Calculated properties

According to GGA-PBE, potassium bismuthate (R-3) has an atomic volume of 18 Å³ per atom.

At the DFT-LDA level, ordered Sn0.5Ge0.25Si0.25 (R3m) shows an atomic volume of 27 Å³ per atom.

At the GGA-PBE level, zinc-blende GaAs (F-43m) shows an atomic volume of 24 Å³ per atom. Experiment gives GaAs (F-43m) a volume of 22.59 Å³/atom (diffraction).

According to GGA-PBEsol, ordered Ta0.75Nb0.25C (Pm-3m) has an atomic volume of 11 Å³ per atom.